According to HSE06@PBE, the gallium phosphate (100) surface in I-4, #82 (7.5 Å thick) has a computed lowest direct bandgap of 4.864 eV. Measurements on bulk GaPO4 (P3121) find a band gap of 7.1 eV.
According to PBE0@PBE, the magnesium oxide (110) surface in Fm-3m, #225 (15.0 Å thick) has a computed lowest direct bandgap of 4.396 eV. As measured, bulk MgO (rocksalt, Fm-3m) has a band gap of 7.5 eV (direct).
According to SCAN, the Ga3Al2AsSb4 (010) surface in Cm, #8 (8.6 Å thick) has a computed lowest direct bandgap of 1.009 eV.
At the DFT (PBE) level, quartz (silica) in P3_121, #152 shows a computed lowest direct bandgap of 6.963 eV. As measured, SiO2 (P42/mnm) has an optical gap of 8.75 eV (single crystal, 290 K, optical absorption threshold).
At the DFT (PBE) level, the (100) surface of Ga3Al2P2As3 in Imm2 (6.0 Å film) shows a computed lowest direct bandgap of 0.671 eV.
According to HSE06@PBE, the wurtzite gallium arsenide (10-10) surface (3.5 Å thick) has a computed lowest direct bandgap of 2.416 eV. In the lab, bulk GaAs (zincblende, F-43m) shows a band gap of 1.43 eV.
According to DFT (LDA), a (010) surface slab of MgZn3O4 (~8 Å thick ({110} of the parent tetragonal lattice)) (remark: doubtful: the gap is so narrow that the bands may be crossed or inverted) has a computed lowest direct bandgap of 0.081 eV.
At the HSE03 level, Si3Ge2Sn in P3m1 shows a computed lowest direct bandgap of 0.521 eV.
According to DFT (r2SCAN), the (11-20) surface of K4HgP2 in R-3m (8.4 Å film) has a computed lowest direct bandgap of 0.693 eV.
At the PBE0@PBE level, a two-dimensional structure of HfZrS4 in C2/m, #12 (2-layer stack) shows a computed lowest direct bandgap of 2.662 eV.
According to DFT (PBE), wurtzite SiGe has a computed lowest direct bandgap of 0.367 eV.
According to DFT (PBE), the (11-20) surface of Ga3SbAs2 in P3m1 (6.3 Å film) has a computed lowest direct bandgap of 0.548 eV.
At the HSE06@PBE level, the diamond cubic silicon (110) surface (H-passivated thin film, t = 7.7 Å) shows a computed lowest direct bandgap of 1.881 eV. In the lab, bulk Si (Fd-3m) shows a smallest direct gap of 3.4 eV (298 K, at Γ).
According to DFT (LDA), a two-dimensional structure of 4H-tin disulfide (1 layer thick) has a computed lowest direct bandgap of 1.668 eV. As measured, bulk SnS2 (CdI2 type, P-3m1) has a smallest direct gap of 2.88 eV (single crystal, forbidden direct transitions, optical absorption).
At the HSE06@PBE level, a two-dimensional structure of ZrSSe in P3m1, #156 (2-layer stack) (remark: doubtful: differences from other cells or methods may come from unequal k-meshes, smearings or other settings) shows a computed lowest direct bandgap of 2.243 eV.
According to DFT (PBEsol), the (010) surface of Ta2O5 in Pmmn (13.0 Å film) has a computed lowest direct bandgap of 1.891 eV. In experiments on bulk Ta2O5 (Amm2), the band gap is 4.0 eV (powder, diffuse reflectance).
At the HSE06@PBE level, a (10-10) surface slab of aluminum arsenide (about 14 Å thick, with phosphorus in place of the outermost arsenic) shows a computed lowest direct bandgap of 2.459 eV.
At the DFT (LDA) level, the HgSiN2 (11-20) surface in P3m1, #156 (7.8 Å thick) (remark: doubtful: the cells may differ in a second way, such as a distortion that only some of them made, so their differences needn't come from the stated change) shows a computed lowest direct bandgap of 0.690 eV.
At the DFT (PBEsol) level, the Bi2NbVO8 (100) surface in I-4m2, #119 (11.1 Å thick) shows a computed lowest direct bandgap of 2.525 eV.
According to hybrid DFT (HSE06), a two-dimensional structure of SnGeSb4Se8 in C2/m, #12 (2-layer stack) has a computed lowest direct bandgap of 0.560 eV.
At the DFT (LDA) level, the (11-20) surface of YAlO3 in R-3c (7.9 Å film) shows a computed lowest direct bandgap of 3.991 eV.
At the DFT (LDA) level, the (100) surface of SnGeO4 in Cmmm (12.9 Å film) shows a computed lowest direct bandgap of 0.759 eV.
At the hybrid DFT (HSE06) level, the (010) surface of In2Al2N3P in Cm (8.8 Å film) shows a computed lowest direct bandgap of 1.905 eV.
According to HSEsol, the B3SbAs2 (010) surface in Imm2, #44 (10.5 Å thick) has a computed lowest direct bandgap of 1.911 eV.